| Crystal | Space group | Method | Elastic stiffness constant C33 [GPa] | Elastic stiffness constant C44 [GPa] | Elastic stiffness constant C66 [GPa] | measured |
|---|---|---|---|---|---|---|
| L12 Rh₃Zr | - | BEEF-vdW | 300 | 136 | 136 | - |
| D03 Fe3Ga | Fm-3m | LDA | 258 | 164 | 164 | - |
| Gd3Ga5O12 | Ia-3d | r2SCANh | 294 | 92.0 | 92.0 | C44 = 90.3 GPa (garnet, single crystal, 293 K) |
| rock-salt EuO | - | HSE06+D3 | 216 | 55.4 | 55.4 | C44 = 54.2 GPa (78 K) |
| zinc-blende ZnS | - | HSEsol | 111 | 49.7 | 49.7 | C44 = 46.2 GPa (cubic ZnS structure) |
| delta-AlO₂H | Pmn2₁, No. 31 | BEEF-vdW | 262 | 120 | 108 | - |
| gamma'-MoC | P6₃/mmc, No. 194 | MS2 | 487 | 166 | 172 | - |
| Au | - | optB86b-vdW | 172 | 31.2 | 31.2 | C44 = 42 GPa (cubic, single crystal, 296.5 K) |
| CrOCl | Pmmn, No. 59 | rev-vdW-DF2 | 29.8 | 12.9 | 43.8 | - |
| scheelite-type GdLiF₄ | - | r2SCANh | 164 | 39.3 | 25.5 | - |
| Ti5Si3 | P63/mcm | SCAN | 285 | 98.2 | 90.3 | C33 = 268 GPa (hexagonal Ti5Si3, 298 K), C44 = 93 GPa (hexagonal Ti5Si3, 298 K), C66 = 89.3 GPa (single crystal, rectangular parallelepiped resonance) |
| NbInO₄ | P2/c, No. 13 | vdW-DF2 | 250 | 64.3 | 43.4 | - |
| beta-GaLiO₂ | - | HSE06+D3 | 168 | 54.8 | 54.6 | - |
| rock-salt EuTe | - | revPBE+D3 | 113 | 14.9 | 14.9 | C44 = 16.3 GPa (77.6 K) |
| smithsonite (ZnCO₃) | R-3c, No. 167 | PBE0 | 158 | 41.9 | 70.5 | - |
| rock-salt ZrN | Fm-3m | HSE06 | 577 | 132 | 132 | C44 = 138 GPa (295 K, neutron scattering) |
| C15 Al₂Y | - | HSE06+D3 | 210 | 71.3 | 71.3 | - |
| KAl₃S₂O₁₄H₆ | R-3m, No. 166 | BLYP | 48.0 | 28.8 | 57.4 | - |
| BiPdEr | F-43m, No. 216 | MS2 | 150 | 46.9 | 46.9 | - |
| MnAl2O4 spinel | Fd-3m | BLYP | 246 | 97.2 | 97.2 | C44 = 124.9 GPa (single crystal, Brillouin scattering) |
| alpha-SnSe | Pnma, No. 62 | vdW-DF2 | 22.2 | 17.9 | 4.5 | - |
| dimorphite (As₄S₃) | - | vdW-DF-cx | 13.8 | 8.6 | 7.5 | - |
| β-K2SO4-type Tl₂SeO₄ | - | r2SCAN | 28.4 | 6.0 | 9.1 | - |
| A15 V3Ge | Pm-3n | PBE | 246 | 49.9 | 49.9 | C44 = 72.3 GPa (4.2 K) |